First-principles data

## akimotoite (magnesium metasilicate) (R-3, #148), +6.75% shear strain between [11-20] and [0001]
rigid-ion Morse (force field) results
remark: without LO-TO splitting
highest zone-center phonon frequency: 930 cm⁻¹
experimental value: unstrained MgSiO3 (R-3): highest zone-centre phonon 802 cm⁻¹ (powder, 293 K, Raman spectroscopy)

## BeCdSe2 (Pmc21)
PET-OMAD-S (machine-learned potential) results
lowest optical phonon at the zone centre (negative if imaginary): 43.90 cm⁻¹
mean lattice thermal conductivity at 300 K: 8.832 W/(m K)
mean lattice thermal conductivity at 300 K with a single isotope of each element: 9.177 W/(m K)

## LaFeGe$_{3}$ (I4mm, #107)
PBEsol results
remark: without LO-TO splitting
highest zone-center phonon frequency: 315 cm⁻¹

## ordered Mg$_{0.5}$Cd$_{0.5}$O (I-42d, #122)
r2SCAN+D3(BJ)-ATM results
hole mass (harmonic mean over directions): 1.027 m_e

## PbSiGe2 (Pmm2)
HSE06 results
density of states within about 0.2 eV of the Fermi level: 0.021 states/eV per atom
shear modulus (Hill average): 40.61 GPa
Young's modulus (Hill average): 99.15 GPa
Poisson's ratio (Hill average): 0.221
longitudinal speed of sound in a polycrystal: 4.325 km/s
transverse speed of sound in a polycrystal: 2.588 km/s

## VNi$_{3}$ (I4/mmm, #139), on the lattice of TaNi3
PBEsol results
resistivity times mean free path, ρλ (in the basal plane): 12.70 10⁻¹⁶ Ω m²
resistivity times mean free path, ρλ (along c): 12.56 10⁻¹⁶ Ω m²

## ordered AgZn$_{0.5}$Cd$_{0.5}$ (I-4m2, #119), on the lattice of Ag2ZnIn
r2SCAN results
resistivity times mean free path, ρλ (in the basal plane): 8.671 10⁻¹⁶ Ω m²

## ordered Sr$_{0.5}$Ca$_{0.5}$GeSe$_{2}$ (P2/m, #10), -1.2% biaxial strain in the (001) plane
PBEsol results
remark: without LO-TO splitting
highest zone-center phonon frequency: 209 cm⁻¹